Computed values

Within r2SCAN+D4, PSO₂F₅ (P1) is found to have an E_f of -2.2 eV/atom.
Within DFT (r2SCAN), MgCoSi (Cmcm) is found to have an E_f of -0.3 eV/atom.
Mo₃S₄ (P2₁/m) was studied in DFT (r2SCAN), where its net magnetization equals 0.0 μB/atom.
Li₂AgAl (F4̄3m) was studied in DFT (r2SCAN), where its average volume per atom equals 15 Å³ per atom. Measurements on Li2AgAl (F-43m) find a volume of 16.00 Å³/atom (diffraction).
Within DFT (r2SCAN), TlCoO2 (R32) is found to have a density of 7.92 g/cm^3, a decomposition energy (negative if stable) of 110 meV atom⁻¹ and an atomization energy per atom of 4.10 eV/atom.
LiBe(CO₃)F (P31c) was studied in hybrid DFT (HSE06), where its net magnetization equals 0.0 μB/atom.
tetragonal PbVO₃ was studied in hybrid DFT (HSE06), where its calculated minimum direct energy gap equals 3.14 eV.
FeCoP₂ (Pmc2₁) was studied in DFT (r2SCAN), where its density equals 6.51 g/cm^3 and its atomization energy per atom equals 4.50 eV/atom.